Q: What does MACE-MPA-0 (machine-learned potential) give for ordered PbHf0.5Ti0.5O3 (P4mm, #99) (+0.8% biaxial strain in the (110) plane)?
A: The energy relative to the unstrained structure is 0.969 meV atom⁻¹ and the ⟨σ_∥⟩ (tension positive) is 1.355 GPa.

Q: What does GGA-PBEsol give for HfNb3O8 (Immm) (on the lattice of HfTi3O8)?
A: The density of states N(E) averaged over approximately E_F ± 0.4 eV is 0.512 states/eV per atom.

Q: What does SevenNet-0+D3(BJ) (machine-learned potential) give for TiCdO3 (R3c, #161)?
A: The atomic volume is 11 Å³/atom.
As measured, TiCdO3 (Pna21) has a volume of 11.03 Å³/atom (diffraction).

Q: What does MACE-MPA-0 (machine-learned potential) give for MoH (P42/mmc)?
A: The atomic volume is 10 Å³/atom.

Task: estimate the optB88-vdW result for CuCl (P4/nmm, #129) (remark: doubtful: it relaxed to a cell whose proportions differ from the given one's by over 8%).
Answer: energy relative to the rock-salt phase -66.25 meV atom⁻¹

Task: estimate the GGA-PBEsol result for TiZnLi2H8 (P-1, #2) (+1.5% uniaxial strain along [001]).
Answer: atomic volume 8 Å³/atom

Q: What does PET-OMat-S+D3(BJ) (machine-learned potential) give for wurtzite ZnTe (-3% uniaxial strain along [0001])?
A: The lowest zone-centre optic mode frequency (negative when imaginary) is 23.43 1/cm.

Q: What does GFN1-xTB (tight binding) give for Bi6PbSe10 (R-3m, #166) (remark: without LO-TO splitting)?
A: The maximum zone-center phonon frequency (no LO-TO splitting) is 236 1/cm.

Task: estimate the GGA-PBE result for wurtzite BAs (P63mc) (+2% biaxial strain in the (0001) plane).
Answer: atomic volume 14 Å³/atom
When unstrained BAs (F-43m) is measured, the volume is 13.63 Å³/atom (diffraction).

Task: estimate the LAK result for MnNi3 (Pm-3m) (+1.6% biaxial strain in the (110) plane).
Answer: calculated energy gap 0.0 eV
Experimentally, unstrained MnNi3 (ordered fcc, Pm-3m) has a band gap of 0 eV (metallic, no gap).

Task: estimate the PET-MAD-S 1.6+D3(BJ) (machine-learned potential) result for Ga7P3Sb4 (R3m, #160).
Answer: enthalpy of formation -0.3 eV/atom

Q: What does GGA-PBEsol give for NbYC2 (R-3m, #166)?
A: The density of states at the Fermi level is 0.176 states/eV per atom and the Fermi velocity averaged over the Fermi surface is 5.117 10⁵ m/s.

Q: What does PBE+D4 give for anti-Ruddlesden-Popper Ca4Sb2O (-3% biaxial strain in the (001) plane)?
A: The atomic volume is 24 Å³/atom.
In experiments on unstrained Ca4Sb2O (I4/mmm), the volume is 25.53 Å³/atom (diffraction).

Q: What does GGA-PBEsol give for Be5HgTe6 (Cm, #8)?
A: The calculated energy gap is 1.6 eV.

Q: What does WC give for Zn2Cu5O7 (C2/m, #12)?
A: The net magnetization is 0.0 μB per atom.

Q: What does GGA-PBEsol give for AuAg2Cl3 (P-3m1, #164)?
A: The enthalpy of formation is -0.2 eV/atom.

Q: What does GGA-PBEsol give for ordered BaZr0.5Ti0.5O3 (P4/mmm, #123)?
A: The a-axis length is 4.094 Å, the lattice constant c is 8.117 Å, the crystal density is 6.223 g/cm3 and the mean nearest-neighbour distance is 2.168 Å.

Q: What does GGA-PBE give for Ga2GeSiO7 (Cm) (remark: doubtful: it relaxed to a cell whose proportions differ from the given one's by over 8%)?
A: The CBM effective mass is 0.31 m0.

Q: What does SevenNet-l3i5 (machine-learned potential) give for Cd2ZnSSe2 (I-4m2)?
A: The bulk elastic modulus is 51 GPa.

Task: estimate the r²SCAN result for MnCoP (P-62m, #189) (started as Amm2) (remark: doubtful: it includes the strain energy of another functional's geometry).
Answer: energy relative to the P-62m phase 0.31 meV atom⁻¹

Q: What does GGA-PBE give for a sheet of Zr2N2ClBr?
A: The a-axis length is 3.639 Å, the mean nearest-neighbour distance is 2.375 Å and the vertical distance between the top and bottom atoms is 6.401 Å.

Q: What does GGA-PBE give for CdCuW2O8 (P2)?
A: The density of states N(E) averaged over approximately E_F ± 0.4 eV is 0.202 states/eV per atom, the spin polarization around the Fermi energy is -72.87 % and the maximum spin magnetic moment on a single atom is 0.607 Bohr magnetons.

Q: What does DFT-LDA give for In2S3 (R-3c)?
A: The atomic volume is 22 Å³/atom.
In the lab, it shows a volume of 21.83 Å³/atom (diffraction).

Task: estimate the GGA-PBE result for Cu2TlS2 (I4/mmm).
Answer: out-of-plane (c-axis) ρλ product 53.12 10⁻¹⁶ Ω m²

Q: What does GGA-PBE give for TaSbSe5 (I4mm, #107)?
A: The atomic volume is 48 Å³/atom.

Task: estimate the vdW-DF result for Ti3WS3Se5 (Pm, #6) (on the lattice of WMo3S3Se5).
Answer: density of states N(E) averaged over approximately E_F ± 0.4 eV 0.454 states/eV per atom

Task: estimate the GGA-PBE result for FeKSe2 (C2/c, #15) (+3% biaxial strain in the (001) plane, other dimensions held) (remark: not the ground state).
Answer: density of states N(E) averaged over approximately E_F ± 0.2 eV 0.444 states/eV per atom, spin polarization around the Fermi energy 65.06 %, maximum spin magnetic moment on a single atom 2.499 Bohr magnetons, energy relative to the unstrained structure 4.720 meV atom⁻¹ and ⟨σ_∥⟩ (tension positive) 0.900 GPa
In experiments on unstrained FeKSe2 (C2/c), the ordered moment is 3 μB (powder, for Fe, neutron diffraction).

Q: What does GW (G0W0@PBE) give for marcasite-type RuAs2 (Pnnm) (at 8 GPa)?
A: The calculated energy gap is 0.8 eV.
Experiment gives RuAs2 (Pnnm) at ambient pressure a band gap of 0.8 eV.

Q: What does DFT-LDA give for Cu3Ag2Se4 (P-43m, #215) (+1.6% biaxial strain in the (001) plane)?
A: The atomic volume is 21 Å³/atom.

Task: estimate the GGA-PBEsol result for Ti3GeO8 (Pm, #6) (-2% uniaxial strain along [010]) (remark: doubtful: the k-points may have missed a band edge, or a crossing of bands).
Answer: CBM effective mass 1.95 m0

Task: estimate the GGA-PBEsol result for CuGe2N3 (Cmc21, #36).
Answer: calculated energy gap 0.0 eV

Task: estimate the PET-OMat-S (machine-learned potential) result for ordered AlSe0.25S0.75 (Pm, #6).
Answer: arithmetic mean of the Voigt and Reuss shear moduli 17.70 GPa, Young's modulus (Voigt–Reuss–Hill average) 44.62 GPa, Poisson's ratio (Voigt–Reuss–Hill average) 0.261, polycrystalline longitudinal sound velocity 4.777 km/s, transverse elastic wave velocity in the polycrystal 2.718 km/s and Debye temperature (elastic) 309.6 K